First-principles data

Crystal & Symmetry & Theory & Mean atomic volume [Å³/atom] & measured \\
\hline
CsCl-type cesium bromide & - & DFT-PBEsol & 38.3 & - \\
In2GaAlSb4 & Cm, no. 8 & PET-OMAD-S (machine-learned potential) & 31.7 & - \\
cubic sodium sulphide & - & MACE-MPA-0 (machine-learned potential) & 23.7 & volume 23.39 Å³/atom (diffraction) \\
Mg6SiSnGe & Imm2 & DFT-PBEsol & 22.6 & - \\
Sr2NbPbO6 & P4/mmm, no. 123 & MACE-MPA-0 (machine-learned potential) & 15.4 & - \\
Ruddlesden-Popper Ba2ZrO4 & I4/mmm & rigid-ion Morse (force field) & 17.0 & volume 17.16 Å³/atom (diffraction) \\
GaIn3As4 & R3m & MACE-MPA-0 (machine-learned potential) & 28.3 & - \\
rock-salt calcium selenide & - & MACE-MPA-0 (machine-learned potential) & 26.7 & - \\
YRe2GeC & Cmcm, no. 63 & DFT-PBEsol & 15.8 & - \\
Hg3SeTe2 & I-4m2, no. 119 & DFT-PBEsol & 32.8 & - \\
SnGe2S2Te & P3m1, no. 156 & PET-OMAD-S (machine-learned potential) & 23.0 & - \\
PtPdGeSi & Pmc21, no. 26 & DFT-PBEsol & 15.4 & - \\
Ta2N & P-31m & PET-OMAD-S (machine-learned potential) & 13.1 & - \\
BSbO4 & I41/amd, no. 141 & DFT-r2SCAN & 9.0 & - \\
cubic ZIS & Fd-3m, no. 227 & DFT-PBEsol & 21.1 & volume 21.21 Å³/atom (diffraction) \\
Cu2Al3 & Immm, no. 71 & DFT-PBEsol & 13.8 & - \\
LiFeP & P4/nmm, no. 129 & DFT-PBEsol & 12.9 & - \\
tetragonal cesium superoxide & - & SevenNet-0 (machine-learned potential) & 24.4 & volume 24.55 Å³/atom (diffraction) \\
Ga10PN5As4 & Pm, no. 6 & PET-OMat-S (machine-learned potential) & 17.0 & - \\
rutile SnO2 & P42/mnm & PET-OMat-S+D3(BJ) (machine-learned potential) & 12.4 & volume 11.91 Å³/atom (diffraction) \\
ilmenite-type LiNbO3 & R-3 & DFT-PBE & 11.5 & volume 11.26 Å³/atom (diffraction) \\
Sr2H3NO6 & P-62m, no. 189 & PBE+D3(BJ) & 11.3 & volume 11.20 Å³/atom (293 K, diffraction) \\
HfTi3S8 & Cmmm, no. 65 & WC & 19.8 & - \\
Sn3GeO8 & I-42m, no. 121 & rigid-ion Morse (force field) & 11.2 & - \\